compound  symmetry  system  measured  theory  remark  result
B1 HfC  -  biaxial ε∥ = +1%, (001) plane  -  DFT-PBEsol  without LO-TO splitting  highest optical phonon frequency at Γ 464 cm-1
Ge2NCl  Pmn2_1, no. 31  -  -  rev-vdW-DF2  -  computed direct gap Eg,dir 1.027 eV
CoCdTe2  P-4m2, no. 115  -  -  MACE-MPA-0 (machine-learned potential)  -  Debye temperature from elastic constants 159.8 K
hcp Ni  -  -  Ni (Fm-3m): volume 10.94 Å³/atom (diffraction)  EAM (force field)  -  mean atomic volume 11.0 Å³ per atom
ReMoS4  -  two-dimensional crystal, +0.8% in-plane biaxial strain  -  DFT-PBEsol  -  workfunction 4.38 eV
VTi3O8  P-4m2, no. 115  -3% uniaxial strain parallel to [001]  -  DFT (LDA)  doubtful: the average over energy may be far from the value at the Fermi level itself, and can even change the other way  average DOS within approximately ±0.4 eV of the Fermi level 0.247 states/eV per atom; spin polarization around the Fermi energy 79.46 %
BaHfZn2  P4/mmm  -  -  DFT-r2SCAN  -  Debye temperature from elastic constants 230.1 K
AlY3N4  P3m1, no. 156  -  -  DFT-PBEsol  -  theoretical density 4.583 g/cm^3; mean distance to the closest neighbouring atom 2.114 angstrom; length of lattice vector a 3.706 angstrom; c-axis lattice parameter 10.65 angstrom; average distance from the Y site to its 4 nearest neighbors 2.226 angstrom
PtIrMn6  P-6m2, no. 187  biaxial ε∥ = +1%, (0001) plane  -  DFT-r2SCAN  doubtful: it includes the strain energy of another functional's geometry  elastic strain energy 10.24 meV atom⁻¹
BiHfSrKO6  F-43m, no. 216  (111) biaxial strain, ε∥ = +1.5%, ε⊥ = 0  -  DFT-PBE  doubtful  CBM effective mass 0.27 m0
YbSi  Cmcm  +1% biaxial strain in the (100) plane  -  DFT-PBE  -  mean atomic volume 23.6 Å³ per atom
hexagonal diamond Si  P6_3/mmc, no. 194  -  -  SevenNet-0 (machine-learned potential)  -  lowest q = 0 optical phonon frequency ν_opt (minus sign if imaginary) 145.6 cm-1
NbHfSr2O6  P4/mmm, no. 123  -  -  BLYP  -  enthalpy of formation -3.32 eV/atom
TaGaO4  P3_121, no. 152  -  TaGaO4 (P2/c): band gap 4.61 eV (powder, diffuse reflectance)  HSE06@PBE  -  computed band gap 6.43 eV
Ta4ZrC5  C2/m, no. 12  biaxial ε∥ = +2.4%, (001) plane  -  DFT-PBE  -  mean atomic volume 12.0 Å³ per atom
Ge2BiSbSe5  R3m  -  -  vdW-DF-cx  -  enthalpy of formation -0.30 eV/atom
ordered CdS0.5Se0.5  Cm, no. 8  biaxial ε∥ = -1%, (100) plane  -  DFT-PBE  -  mean atomic volume 27.4 Å³ per atom
PbCdS2  P4/mmm  -  -  DFT (LDA)  -  C13 28.39 GPa; C33 164.8 GPa; C44 22.34 GPa
SnSi2O6  C2, no. 5  -  -  DFT-PBE  -  min. Si–1NN distance 1.630 angstrom; longest Si–neighbour distance in the first coordination sphere 1.642 angstrom
InAg  Pm-3m, no. 221  -  -  DFT-PBE  -  enthalpy of formation 0.04 eV/atom
ordered W0.5Mo0.5Te2  P3m1, no. 156  -  -  r2SCAN+rVV10  doubtful: it includes the strain energy of another functional's geometry  enthalpy of formation -0.18 eV/atom
Co6HfGe4Si2  P-6m2, no. 187  biaxial ε∥ = -1%, (11-20) plane  -  DFT-r2SCAN  -  mean atomic volume 12.3 Å³ per atom
RbCs2Br3  I4/mmm, no. 139  -  -  DFT-PBE  -  εs 6.4
ZrPbO2Se  P4mm, no. 99  biaxial ε∥ = +2%, (100) plane  -  DFT-PBE  -  computed direct gap Eg,dir 2.219 eV